- hexagonal NiSn [P63/mmc]: r²SCAN volume 17.0 A^3/atom [experiment: volume 18.18 Å³/atom (diffraction)]
- BaSrZr2O6 [P4/mmm]: rigid-ion Morse (force field) volume 14.6 A^3/atom
- orthorhombic Li2VSeS [Cmm2], 2 + 2 superlattice: SCAN magnetization M 0.50 Bohr magnetons per atom
- YNiCo [Imma]: GGA-PBEsol theoretical density 7.813 g/cm³, average nearest-neighbour interatomic distance 2.609 Å, a 4.883 Å, b 5.010 Å, c 7.177 Å, mean interatomic distance between nickel and its 6 nearest neighbouring atoms 2.505 Å
- orthorhombic ordered Si0.5Ge0.5S2 [Pbcm], 2 + 2 superlattice: DFT-LDA volume 23.1 A^3/atom
- SnSeTe, two-dimensional structure, two layers, parallel, Te over Te: GGA-PBE electronic DOS in a window of about ±0.2 eV centered on the Fermi energy 0.292 states/eV per atom
- monoclinic zirconium tetrachloride [P2/c]: PBE+D3(BJ) theoretical density 2.841 g/cm³, average nearest-neighbour interatomic distance 2.392 Å, a 6.297 Å, b 7.373 Å, c 6.194 Å, lattice parameter β (conventional cell) 108.7 degrees [experiment: density 2.8 g/cm³ (specific gravity), a = 6.361, b = 7.407, c = 6.256 Å (X-ray diffraction, on the paper's own axes)]
- tetragonal MnCoCuAl [P4mm]: GGA-PBEsol (remark: not the ground state) volume 12.0 A^3/atom
- BiSbSeTe2, two-dimensional structure, two layers, parallel, Te over Sb: PBE+D3 (remark: doubtful) E_vac − E_VBM 4.87 eV
- monoclinic Co4AgAuZn2 [P21/m], 2 + 2 superlattice: DFT-LDA volume 12.3 A^3/atom
- monoclinic ordered TaSe1.75S0.25 [Cm]: PBE+D3(BJ) mean interatomic distance between tantalum and its 6 nearest neighbouring atoms 2.580 Å
- SnS2, sheet, two layers, turned 180°, S over S: DFT-LDA E_vac − E_VBM 6.91 eV
- monoclinic ZrSnSe2S2 [Pm], 3 + 3 superlattice: PBE+D3(BJ) mean interatomic distance between sulfur and its 3 nearest neighbouring atoms 2.592 Å, mean interatomic distance between selenium and its 3 nearest neighbouring atoms 2.710 Å
- Mo6SiGe [Pm-3], 1 + 1 superlattice: GGA-PBEsol theoretical electronic band gap 0.00 eV
- chalcopyrite silver aluminum selenide: GGA-PBEsol volume 24.1 A^3/atom [experiment: volume 23.83 Å³/atom (diffraction)]
- monoclinic Hf3ZrSi2N2 [Pm]: LAK (remark: doubtful: it includes the strain energy of another functional's geometry) heat of formation -1.03 eV/atom
- monoclinic SnMoNi6 [P21/m], 2 + 2 superlattice: GGA-PBE electronic DOS in a window of about ±0.4 eV centered on the Fermi energy 0.800 states/eV per atom
- ordered GaSe0.5S0.5, two-dimensional structure, two layers, parallel, S over Se: PBE+D3(BJ) (remark: doubtful) E_vac − E_CBM 3.69 eV
- Li4TeSeO6 [P1], 1 + 1 superlattice: DFT-LDA theoretical density 4.047 g/cm³, average nearest-neighbour interatomic distance 1.843 Å, a 5.207 Å, b 5.337 Å, c 6.064 Å, mean interatomic distance between tellurium and its 3 nearest neighbouring atoms 1.894 Å
- tetragonal ordered Hf0.5Zr0.5O2 [I-4m2], 1 + 1 superlattice: PET-OMat-S (machine-learned potential) volume 14.4 A^3/atom
- trigonal ordered Sn0.5Ge0.5Se2 [P-3m1], 1 + 1 superlattice: PBE+D3(BJ) elastic constant C33 29.71 GPa, elastic constant C44 10.10 GPa, polycrystalline Poisson's ratio ν (Hill average) 0.286
- Sb2SeTe2, sheet: DFT-LDA (remark: doubtful) E_vac − E_VBM 4.97 eV
- trigonal RbAu3PBr [P3m1]: GGA-PBE electron band mass 0.14 mₑ
- SnGeSi2O8 [Pm], 1 + 1 superlattice: rigid-ion Morse (force field) frequency of the highest optical mode at Γ in the computed cell 968.7 cm⁻¹